Calculations on an isolated sheet of Ba5O6Sn with DFT-r2SCAN yield a calculated direct band gap of 0.999 eV.
With PET-OMat-S (machine-learned potential), we obtain for lanthanum silver oxysulfide [P3m1] ((0001) in-plane biaxial strain of -1.6%) (remark: without LO-TO splitting) an ω_max(Γ) of 285 cm-1.
Calculations on Al3CoCu3 [R3m] ((0001)-plane biaxial strain: +2.4%, cell clamped out of plane) with DFT-PBEsol yield a magnetization M of 0.1 Bohr magnetons per atom.
When SiO2 (quartz, P3121) at ambient pressure is measured, the band gap is 9.0 eV (approximate). Calculations on SiO2 [I4/mmm] (at 12 GPa) with HSE06@PBE yield a calculated E_gap of 7.2 eV.
With DFT (LDA), we obtain for Mg5Se6Zn [C2/m] an effective mass of electrons of 0.27 m₀.
Experiment gives Pt (Fm-3m) a C11 of 347 GPa (cubic, single crystal, 298 K), a C12 of 250.7 GPa (cubic, single crystal) and a C44 of 73.4 GPa (single crystal, 300 K, inelastic X-ray scattering). With GFN1-xTB (tight binding), we obtain for face-centered cubic platinum a second-order elastic constant C11 of 198.6 GPa, a second-order elastic constant C12 of 188.8 GPa and a second-order elastic constant C44 of -15.36 GPa.
With DFT-PBEsol, we obtain for C2InScZn [P-4m2] a formation enthalpy of 0.5 eV/atom.
Calculations on Co6Ge2Si [P-6] with DFT-r2SCAN yield a magnetization M of 0.8 Bohr magnetons per atom.
With DFT-PBEsol, we obtain for cubic perovskite SZO (remark: doubtful) a hole conductivity effective mass (directional harmonic mean) of 1.232 m₀.
Calculations on CrLiMn3O8 [P-1] with DFT-PBE (remark: doubtful: the gap is so narrow that the bands may be crossed or inverted) yield a calculated E_gap of 0.1 eV.
Calculations on FGaMnO5Sr2 [Pmmm] with PW91+U (remark: not the ground state) yield a largest on-site spin moment of 3.005 Bohr magnetons.
Calculations on Heusler Co2FeIn (uniaxial [111] strain of +1%) with DFT-PBEsol yield a mean magnitude of the group velocity on the Fermi surface of 5.587 10⁵ m/s, a largest on-site spin moment of 2.796 Bohr magnetons, an E_strained − E_unstrained of 0.910 meV atom⁻¹ and a stress along the uniaxial loading direction (positive for tension) of 2.304 GPa.
Calculations on NaMgBO3 [C2/c] (+1% uniaxial strain along [100], other dimensions held) with HSE06@PBE yield a calculated direct band gap of 5.318 eV.
Calculations on CaFeO2 [P4/mmm] with LAK yield a magnetization M of 0.9 Bohr magnetons per atom.
Calculations on Sc3In3GaN7 [R3m] with DFT-PBEsol yield an a of 3.200 Å, a lattice constant c of 54.63 Å, a ρ_calc of 6.655 g/cm³, a mean nearest-neighbour distance of 2.242 Å, a minimum first-shell distance around Ga of 2.180 Å and a distance from Ga to its farthest first-shell neighbor of 2.183 Å.
Calculations on O4RuTa [P2_1/c] with DFT-r2SCAN (remark: doubtful: it includes the strain energy of another functional's geometry) yield a formation enthalpy of -2.1 eV/atom.
With DFT-PBE, we obtain for Cu3S2Se2V [Cmm2] ((010) in-plane biaxial strain of -2.4%) a calculated direct band gap of 1.258 eV.
Calculations on LaYAl2O6 [R32] (+2.4% uniaxial strain along [11-20]) with vdW-DF-cx (remark: doubtful: the cells may differ in a second way, such as a distortion that only some of them made, so their differences needn't come from the stated change) yield an effective mass of electrons of 1.08 m₀.
With DFT-PBEsol, we obtain for a sheet of ZrSnS4 (+2.4% uniaxial strain in its plane, at right angles to a shortest lattice vector) an E_strained − E_unstrained of 3.358 meV atom⁻¹ and an in-plane uniaxial stress (+ tensile, − compressive) of 1.292 N/m.
Calculations on Ge2InSb3Se4Te4 [Cm] with DFT-PBEsol yield a formation enthalpy of -0.1 eV/atom.
With SevenNet-0 (machine-learned potential), we obtain for GePdPt3Si3 [Pm] ((100) in-plane biaxial strain of -1.5%) a V/N of 16 Å3/atom.
With PBEsol0, we obtain for Cd4Mn2S3Se3 [P3m1] (at the lattice parameters of Cd4Zn2S3Se3) a calculated E_gap of 2.1 eV.
In the lab, MgTa2O6 (P42/mnm) shows an optical gap of 4.28 eV (at an unstated temperature, from the absorption edge in transmission, on a single crystal). With DFT-PBE, we obtain for trirutile-type magnesium tantalate a calculated direct band gap of 3.010 eV.
When Cs2TiCl6 (Fm-3m) is measured, the optical gap is 2.54 eV (film, optical absorption onset). With GW (G₀W₀@PBE), we obtain for vacancy-ordered double perovskite cesium hexachlorotitanate a calculated E_gap of 5.0 eV.